DFT results

| Crystal | Symmetry | System | Theory | Remark | Result | measured |
|---|---|---|---|---|---|---|
| Nb6B3C | Amm2 | - | DFT-r2SCAN | - | average C nearest-neighbor distance 1.777 Å | - |
| Sn2Ni2Cu3Ag | Pm, No. 6 | - | DFT-PBEsol | - | density of states within about 0.4 eV of the Fermi energy 0.452 states/eV per atom | - |
| MnFe3 | P-6m2 | (11-20) surface, 7.3 Å film | DFT-PBEsol | doubtful | specific surface energy 4.06 J m⁻² | - |
| ordered Hf0.5Zr0.5O2 | P-4m2, No. 115 | neutral O-site vacancy (next to 2 Zr), 24-atom supercell, referenced to the pure elements | DFT-PBEsol | doubtful: it includes the strain energy of another functional's geometry | ΔE_f 6.13 eV | - |
| CdI2-type SnSe2 | - | - | PBE+D3(BJ) | - | volume 25.5 Å³/atom | volume 25.73 Å³/atom (diffraction) |
| wurtzite GaN | - | - | revPBE+D3(BJ) | - | calculated bandgap 1.84 eV | band gap 3.4 eV (wurtzite, at Γ) |
| zinc-blende SnC | - | - | SevenNet-0 (machine-learned potential) | - | volume 16.4 Å³/atom | - |
| YSc2AlN4 | C2/m | - | DFT-PBE | - | volume 11.7 Å³/atom | - |
| 3R-WS2 | R3m | sheet, 1 layer | PBE+D3(BJ) | - | nearest-neighbor distance averaged over all atoms 2.411 Å; geometric thickness (center to center of the outermost atoms) 3.153 Å; unit cell dimension a 3.159 Å | - |
| GaAl6BAs8 | P3m1, No. 156 | - | DFT-HSE06 | - | calculated bandgap 0.80 eV | - |
| MgZnTe2 | R3m | neutral Zn vacancy (site 1 of 2), 32-atom cell | DFT-r2SCAN | - | mean radial displacement of the defect's first coordination shell (positive outward) -0.023 Å; largest displacement of a host atom 0.130 Å | - |
| SnSSe | P21/m, No. 11 | two-dimensional crystal, layer count 1 | PBE+D3(BJ) | - | ionization energy 6.06 eV | - |
| ordered In0.5Al0.5BP2 | Amm2, No. 38 | - | DFT-r2SCAN | - | unit cell dimension a 3.539 Å; lattice parameter b 7.085 Å; c 21.52 Å | - |
| CrTiH | Amm2, No. 38 | (110) facet, 5.0-Å-thick slab | DFT-PBEsol | doubtful | calculated bandgap 0.00 eV | - |
| LaSbTe | P4/nmm, No. 129 | (100) facet, 4.4-Å-thick slab | DFT (LDA) | - | workfunction 5.05 eV | - |
| NiCoFe2 | Cmcm, No. 63 | - | DFT-PBE | - | volume 11.6 Å³/atom | - |